r2SCAN+rVV10 run on La2MgZrO6 [P21/c] finished: incompressibility = 153 GPa
r2SCAN+U run on CaCr2O(PO4)2 [Pnma] finished: incompressibility = 109 GPa
r2SCAN+rVV10 run on CuGaGeTe4 [I-4] finished: incompressibility = 40 GPa
r²SCAN run on Sc3PbS [Pnma] finished: incompressibility = 79 GPa
r²SCAN run on Mn2In2O7 [Fd-3m] finished: incompressibility = 224 GPa; vs measured: bulk modulus 240 GPa (powder, high-pressure X-ray diffraction)
r2SCAN+U run on CaCu2O3 [Pmmn] finished: incompressibility = 64 GPa
r2SCAN+rVV10 run on Ti5O2 [C2/m] finished: incompressibility = 183 GPa
r²SCAN run on LaAuIn2 [I4/mmm] finished: incompressibility = 63 GPa
r²SCAN run on NdMg4Ga2 [Cmmm] finished: incompressibility = 53 GPa
r²SCAN run on Sc2InC [P63/mmc] finished: incompressibility = 90 GPa
r²SCAN run on Ag2HgSiS4 [I-42m] finished: incompressibility = 63 GPa
r²SCAN run on SmZnPO [R-3m] finished: incompressibility = 107 GPa
r2SCAN+rVV10 run on SiAs4Se8 [F-43m] finished: incompressibility = 41 GPa
r²SCAN run on La4MnOS6 [P63mc] finished: incompressibility = 73 GPa
r²SCAN run on Ba3TeO4Br2 [Amm2] finished: incompressibility = 31 GPa
PBEsol run on LaPd5 [P6/mmm] finished: incompressibility = 150 GPa